InGa2P3 (C2221) by GGA-PBEsol => atomic volume 21.7 Å^3/atom
Mg$_{2}$Be$_{2}$Se$_{3}$Te (R3m), +2% [1-100] uniaxial strain by r2SCAN meta-GGA => ε(0) 8.8
ZrTa$_{5}$ (Cmmm) by GGA-PBEsol => B$_{0}$ 178 GPa
ScCsSeTe (R3m) by r²SCAN+D3(BJ)-ATM+SOC => CBM effective mass 0.56 m0
In4P3Sb (P3m1) by GGA-PBEsol => C$_{44}$ 21.74 GPa, Poisson's ratio (Voigt–Reuss–Hill average) 0.307, Vickers hardness H$_{V}$ from an empirical formula 3.891 GPa, polycrystalline longitudinal elastic wave velocity v$_{l}$ 4.263 km s⁻¹, polycrystalline shear wave velocity 2.252 km s⁻¹, Θ$_{D}$ (elastic) 248.2 K
TlTeS (P1), +1.5% biaxial strain in the (001) plane by r2SCAN meta-GGA (remark: doubtful) => orientationally averaged electronic relative permittivity ε$_{r}$,∞ 9.863, mean long-wavelength refractive index 3.140
Cu$_{2}$TaMg (P4/mmm) by GGA-PBEsol => lowest q = 0 optical phonon frequency ν$_{opt}$ (minus sign if imaginary) 138.6 cm⁻¹
Cd$_{4}$SSe$_{2}$Te (P-4m2) by GGA-PBEsol => Θ$_{D}$ (elastic) 183.3 K
InLaTe$_{2}$ (R3m), +1% [11-20] uniaxial strain by PET-MAD-S 1.6 (machine-learned potential) => atomic volume 38.5 Å^3/atom
Na2CdZn3AlGaTe8 (P1) by r2SCAN meta-GGA => lowest q = 0 optical phonon frequency ν$_{opt}$ (minus sign if imaginary) 32.06 cm⁻¹
AlGa$_{2}$HgY (F222) by GGA-PBEsol => atomic volume 19.6 Å^3/atom
NiAs-type BaO (P6$_{3}$/mmc), +1.2% [1-100] uniaxial strain by WC => strain energy per atom 0.732 meV per atom, uniaxial stress (+ tensile, − compressive) 0.960 GPa
Zn$_{6}$S$_{5}$Te (Cm), +1% [010] uniaxial strain by r2SCAN meta-GGA (remark: without LO-TO splitting) => highest Γ-point phonon frequency 336 cm⁻¹
In$_{2}$SrBaO$_{6}$ (Fm-3m) by GGA-PBEsol => E$_{f}$ -1.83 eV/atom
Ta3Pd2 (I4/mmm), +1% biaxial strain in the (001) plane by EAM (force field) => strain energy per atom 1.285 meV per atom, mean in-plane stress (negative in compression) 1.196 GPa
Ba$_{3}$B$_{2}$Ti$_{3}$O$_{12}$ (P-62m) by GGA-PBEsol => atomic volume 12.6 Å^3/atom; vs experiment: volume = 13.03 Å³/atom (diffraction)